DFT results

At the DFT (r2SCAN) level, CuTaS2 in Pnma, No. 62 shows a bulk modulus of 110 GPa.
At the DFT (r2SCAN) level, H-phase Ti2CS shows a bulk modulus of 189 GPa. Measurements on it find a bulk modulus of 191 GPa (powder, synchrotron X-ray diffraction in a diamond anvil cell to 47 GPa).
According to DFT (PBE), Sc2ZrO4S in P63/mmc, No. 194 has a bulk modulus of 162 GPa.
According to DFT (PBE), NiBeB in Cmcm, No. 63 has a bulk modulus of 193 GPa.
At the DFT (r2SCAN) level, CoSnSb in Pmn21, No. 31 shows a bulk modulus of 94 GPa.
According to DFT (r2SCAN), GdReOs in Cmcm, No. 63 has a bulk modulus of 209 GPa.
At the DFT (r2SCAN) level, Sr2AlSbO6 in Fm-3m, No. 225 shows a bulk modulus of 177 GPa.
According to DFT (PBE), MgMnGe in P4/nmm has a bulk modulus of 85 GPa.
At the r2SCAN+rVV10 level, Rb2PtSe2 in Immm, No. 71 shows a bulk modulus of 35 GPa.
At the r2SCAN+rVV10 level, tin thiohypodiphosphate (Sn2P2S6) in Pc, No. 7 shows a bulk modulus of 22 GPa.
At the DFT (r2SCAN) level, Re2CoRu in Pmm2, No. 25 shows a bulk modulus of 328 GPa.
According to DFT (r2SCAN), Cr5B3 in I4/mcm, No. 140 has a bulk modulus of 312 GPa.